According to HSE, substitutional carbon on the arsenic site in ordered K2CuAs0.5Sb0.5 (space group Amm2, orthorhombic) (site fraction 1/4) (remark: doubtful) has a theoretical maximum gap around the Fermi energy of 0.992 eV.
According to r²SCAN, Al3PAs2 (space group I-4m2, tetragonal) has a theoretical maximum gap around the Fermi energy of 1.795 eV and a theoretical energy of the lowest unoccupied state relative to the highest occupied state of 1.795 eV.
According to DD-r2SCANH, K substituting for Rb in RbCaH2F (space group P4/mmm) (1 in 6) has a theoretical maximum gap around the Fermi energy of 5.961 eV and a theoretical energy of the lowest unoccupied state relative to the highest occupied state of 5.961 eV.
According to r2SCANh, a neutral selenium-site vacancy (site 5 of 7) in ordered Hf0.5Zr0.5S0.25Se1.75 (space group P3m1, trigonal) (periodic cell with 48 atoms) (remark: doubtful: the moment doesn't fit the electron count, so bands are partly filled on this k-mesh) has a theoretical maximum gap around the Fermi energy of 0.371 eV, a theoretical energy of the lowest unoccupied state relative to the highest occupied state of 0.000 eV, a total spin moment per cell of 1.5 μB and a highest spin magnetic moment among all atomic sites of 0.154 μB.
At the HSE06+D3(BJ) level, a neutral Se-on-Te antisite (site 6 of 8) in Bi4Sb2SeTe8 (space group P3m1) (45-atom cell) shows a theoretical maximum gap around the Fermi energy of 0.650 eV and a theoretical energy of the lowest unoccupied state relative to the highest occupied state of 0.650 eV.
At the SCAN+rVV10 level, In5AlP6 (space group Pmm2, orthorhombic) shows a theoretical maximum gap around the Fermi energy of 1.256 eV and a theoretical energy of the lowest unoccupied state relative to the highest occupied state of 1.256 eV.
At the r2SCAN+rVV10 level, neutral antisite zinc on the cadmium sublattice (site 1 of 2) in MgCd2Zn3Se6 (space group Cm, monoclinic) (periodic cell with 36 atoms) shows a theoretical maximum gap around the Fermi energy of 1.622 eV and a theoretical energy of the lowest unoccupied state relative to the highest occupied state of 1.622 eV.
According to HSE, substitutional zinc on the copper site in chalcopyrite CuBS2 (site fraction 1/10) has a theoretical maximum gap around the Fermi energy of 2.611 eV and a theoretical energy of the lowest unoccupied state relative to the highest occupied state of 0.000 eV. Experiment gives undoped CuBS2 (I-42d) a band gap of 3.61 eV (powder, UV-Vis diffuse reflectance).
At the GW (G0W0@r2SCAN) level, substitutional germanium on the tin site in Ca6Sn2NF (space group I4/mmm, tetragonal) (site fraction 1/6) shows a theoretical maximum gap around the Fermi energy of 0.950 eV and a theoretical energy of the lowest unoccupied state relative to the highest occupied state of 0.950 eV.
According to HISS, a neutral oxygen-site vacancy (4-fold site) in Ca2PtO4 (space group Cmmm, orthorhombic) (periodic cell with 28 atoms) (remark: doubtful) has a theoretical maximum gap around the Fermi energy of 2.151 eV.
At the HSE level, neutral antisite iodine on the bromine sublattice in Na3BrI2 (space group Immm, orthorhombic) (periodic cell with 30 atoms) shows a theoretical maximum gap around the Fermi energy of 4.686 eV and a theoretical energy of the lowest unoccupied state relative to the highest occupied state of 4.686 eV.
According to optB88-vdW, 6H-Ba3SrTa2O9 has a theoretical maximum gap around the Fermi energy of 4.266 eV and a theoretical energy of the lowest unoccupied state relative to the highest occupied state of 4.266 eV.
According to LDA, a neutral zinc-site vacancy (site 2 of 2) in Mg3Zn4O7 (space group C2/m, monoclinic) (periodic cell with 28 atoms) (remark: doubtful: the moment doesn't fit the electron count, so bands are partly filled on this k-mesh) has a theoretical maximum gap around the Fermi energy of 2.642 eV and a theoretical energy of the lowest unoccupied state relative to the highest occupied state of 0.000 eV.
According to GGA-PBEsol, a neutral sodium-site vacancy (site 2 of 2) in Na2ZnGeO4 (space group Pc, monoclinic) (periodic cell with 32 atoms) has a theoretical maximum gap around the Fermi energy of 2.734 eV and a theoretical energy of the lowest unoccupied state relative to the highest occupied state of 0.000 eV.
At the HSE level, substitutional palladium on the tungsten site in alpha-WO3 (space group P4/ncc, tetragonal) (site fraction 1/8) shows a theoretical maximum gap around the Fermi energy of 1.058 eV, a theoretical energy of the lowest unoccupied state relative to the highest occupied state of 0.587 eV, a total spin moment per cell of 2 μB and a highest spin magnetic moment among all atomic sites of 1.057 μB. Experimentally, undoped WO3 (phase not stated) has a band gap of 2.7 eV (indirect, approximate).
At the r²SCAN level, substitutional sulfur on the tellurium site in LiCu3TiTe4 (space group P-43m, cubic) (site fraction 1/16) shows a theoretical maximum gap around the Fermi energy of 1.129 eV and a theoretical energy of the lowest unoccupied state relative to the highest occupied state of 1.129 eV. Measurements on undoped LiCu3TiTe4 (P-43m) find a band gap of 1.34 eV (powder, diffuse reflectance).